formula; symmetry; system; theory; result; lab value
hexagonal Hf3Zr3PdSb2 (hafnium zirconium palladium antimonide); P-62m, no. 189; +4.5% equibiaxial strain in (0001); r2SCAN; "lattice constant a 8.136 Å; unit-cell parameter c 3.552 Å; ρ_calc 9.452 g/cc; nearest-neighbor distance averaged over all atoms 2.893 Å; shortest Zr–X distance (X in the first shell) 3.045 Å; longest center-to-vertex distance in the Zr coordination polyhedron 3.552 Å"; -
beta-As2Te3; -; -; HSE06+D3; "lattice constant a 4.023 Å; unit-cell parameter c 29.33 Å; ρ_calc 6.453 g/cc; nearest-neighbor distance averaged over all atoms 2.834 Å; shortest Te–X distance (X in the first shell) 2.804 Å; longest center-to-vertex distance in the Te coordination polyhedron 2.956 Å"; "a = 4.047, c = 29.492 Å (300 K, powder diffraction); As2Te3 (monoclinic, C2/m): density 6.25 g/cm³"